Compound  Symmetry  System  Theory  Result  experiment
InGa5N6  R3  (11-20) biaxial strain, ε = +0.8%  GGA-PBE  a 5.709 angstrom; lattice constant c 16.12 angstrom; crystal density 6.033 g/cc; mean NN distance 1.989 angstrom; distance from indium to the closest atom in its first coordination shell 2.149 angstrom; distance from In to its farthest first-shell neighbor 2.156 angstrom  -
Ba2Ni5Ge4  C2/m  -  GGA-PBE  a 12.55 angstrom; lattice parameter b 4.070 angstrom; lattice constant c 9.482 angstrom; lattice parameter β (conventional cell) 118.4 degrees  a = 12.523, b = 4.056, c = 9.503 Å (on the paper's own axes)